First-principles data

HSE06 predicts that foordite Nb2SnO6 has a volume of 13.0 Å³/atom. In the lab, it shows a volume of 12.87 Å³/atom (diffraction). EAM (force field) gives AgAl6 [C2/m] a volume of 16.6 Å³/atom. r²SCAN gives CuIn2Se3Cl [Cm, monoclinic] a volume of 27.6 Å³/atom. r²SCAN predicts that ReIr4 [I4/m, tetragonal] has a volume of 14.3 Å³/atom.